crystal  space group  case  method  remark  result  measured
ordered In<sub>0.5</sub>Ga<sub>0.5</sub>As  P3m1  -  PET-OMat-S (machine-learned potential)  -  elastic modulus C<sub>44</sub> 24.72 GPa; polycrystalline Poisson's ratio ν (Hill average) 0.257; empirically estimated Vickers hardness 4.338 GPa; longitudinal wave velocity of the polycrystalline aggregate 4.113 km/s; polycrystalline transverse sound velocity 2.354 km/s; Debye temperature from elastic wave velocities 260.3 K  -
Al<sub>5</sub>Sb<sub>3</sub>Bi<sub>2</sub>  R3m  -  PET-OMat-S (machine-learned potential)  -  volume 31.5 A^3/atom  -
BaCaSn<sub>2</sub>O<sub>6</sub>  P4/mmm  -  LDA  -  E<sub>f</sub> -2.52 eV per atom  -
alpha-Bi<sub>2</sub>SeO<sub>5</sub>  Aem2  +1.5% uniaxial strain along [001]  SevenNet-l3i5+D3(BJ) (machine-learned potential)  -  volume 16.0 A^3/atom  unstrained Bi2SeO5 (Aem2): volume 15.91 Å³/atom (293 K, diffraction)
zincblende MgTe  -  -  PBE  without LO-TO splitting  top zone-centre optical mode 230 cm^-1  MgTe (phase not stated): zone-centre TO phonon 235 cm⁻¹ (300 K, Raman spectroscopy)
MnRuGa<sub>2</sub>  P4/mmm  -  PET-OMat-S (machine-learned potential)  -  E<sub>f</sub> -0.19 eV per atom  -
Si3C2Ge  Pmm2  +1.6% biaxial strain in the (010) plane  PBEsol  doubtful: the k-mesh, or the interpolation on it, may be too coarse  longest center-to-vertex distance in the Ge coordination polyhedron 2.401 Å; perpendicular strain ε<sub>⊥</sub> along the (010) normal -1.140 %  -
FeCoO<sub>2</sub>  R-3m  -  PET-OMat-S (machine-learned potential)  doubtful: it relaxed to a cell whose proportions differ from the given one's by over 8%  volume 10.2 A^3/atom  -
CaCu5-type LaCo<sub>5</sub>  -  +2% biaxial strain in the (0001) plane  r2SCAN+rVV10  -  electronic density of states near the Fermi level (within about 0.2 eV) 1.312 states/eV per atom; spin polarization ratio near the Fermi energy -76.67 %; maximum site-projected spin moment 1.787 μ_B  unstrained LaCo5 (P6/mmm): ordered moment 1.6 μB (for Co, 293 K, time-of-flight neutron powder diffraction)
cubic double perovskite Ba<sub>2</sub>MgWO<sub>6</sub>  -  -4.5% uniaxial strain along [001], other dimensions held  PBE  without LO-TO splitting  top zone-centre optical mode 831 cm^-1  unstrained Ba2MgWO6 (Fm-3m): highest zone-centre phonon 812 cm⁻¹ (powder, Raman)
ordered In<sub>0.5</sub>Ga<sub>0.5</sub>S  -  2D form, on the lattice of InGaSe2  PBE0@PBE  -  calculated band gap E<sub>g</sub> 2.51 eV  -
GeAsSe  -  2D form  PBEsol  -  ionization potential (IP) 5.69 eV  -
vacancy-ordered double perovskite Cs<sub>2</sub>SnI<sub>6</sub>  -  -0.5% biaxial strain in the (110) plane  HSE06@PBE  -  calculated E<sub>g</sub>^dir 0.934 eV  -
B2NSb  P-4m2  -  HSE03  -  calculated band gap E<sub>g</sub> 0.00 eV  -
IrO<sub>2</sub>  P4<sub>2</sub>/mnm  -1% uniaxial strain along [001]  LDA  -  electronic density of states near the Fermi level (within about 0.2 eV) 0.447 states/eV per atom; ΔE vs. the undeformed cell 1.688 meV/atom; uniaxial stress (tension positive) -5.277 GPa  -
Sc<sub>2</sub>Se<sub>3</sub>  R-3m  -  r2SCAN+rVV10  -  electron effective mass 0.63 mₑ  -
BaGe  Cmcm  -1% uniaxial strain along [001]  PBEsol  -  cell parameter a 5.014 Å; cell length b 12.05 Å; unit-cell parameter c 4.205 Å; density 5.491 g/cm³; nearest-neighbor distance averaged over all atoms 3.001 Å; shortest Ge nearest-neighbour distance 2.607 Å  BaGe (Cmcm): a = 5.062, b = 11.954, c = 4.301 Å (X-ray diffraction, on the paper's own axes)
Li<sub>2</sub>VTe<sub>2</sub>  P-4m2  on the lattice of Li2VSe2  PBEsol  -  net spin moment 0.60 μB/atom  -
WS<sub>2</sub>  -  2D form, +1% uniaxial strain in its plane, at right angles to a shortest lattice vector  PBE  -  ionization potential (IP) 5.70 eV  -
TlSbGe<sub>2</sub>N<sub>4</sub>  I-4  -  PBEsol  doubtful  E<sub>f</sub> 0.34 eV per atom  -
MnZnPBr  R3m  -  r2SCAN+rVV10  -  maximum site-projected spin moment 4.414 μ_B  -
tetragonal rutile SnO<sub>2</sub>  -  -1% uniaxial strain along [001]  PET-OMat-S (machine-learned potential)  -  volume 12.6 A^3/atom  unstrained SnO2 (P42/mnm): volume 11.92 Å³/atom (diffraction)
Zr2OsCu  P4/mmm  +1.6% uniaxial strain along [110]  r²SCAN  -  calculated band gap E<sub>g</sub> 0.00 eV  -
TiNbMo<sub>2</sub>N<sub>4</sub>  Cm  at 4.5 GPa  r²SCAN  -  calculated band gap E<sub>g</sub> 0.00 eV  -
AgCuNiSn  F-43m  -  PBEsol  -  volume 14.8 A^3/atom  -
BaTiPCl  R3m  -  PW91  -  Fermi velocity averaged over the Fermi surface 1.249 10⁵ m/s  -
Hg<sub>3</sub>Zn<sub>2</sub>S<sub>3</sub>Se<sub>2</sub>  Cm  -  Stillinger-Weber (force field)  -  volume 24.0 A^3/atom  -
TiRuO<sub>4</sub>  Cmmm  -1.5% biaxial strain in the (100) plane  PBE  -  volume 10.5 A^3/atom  -
Ga2Te2ClI  -  sheet, +1.5% biaxial strain in its plane  HSE03  -  calculated E<sub>g</sub>^dir 2.467 eV  -
Mg<sub>2</sub>AsCl  R3m  -  PBE+D3(BJ)  without LO-TO splitting  top zone-centre optical mode 331 cm^-1  -
AgInSi  I4mm  -  PET-OMat-S (machine-learned potential)  doubtful: it includes the strain energy of another functional's geometry  E<sub>f</sub> 0.29 eV per atom  -
TaNbMo4P6  Cm  -1.5% biaxial strain in the (100) plane  r²SCAN  -  ΔE vs. the undeformed cell 9.114 meV/atom; mean in-plane stress σ<sub>∥</sub> (positive = tensile) -6.664 GPa  -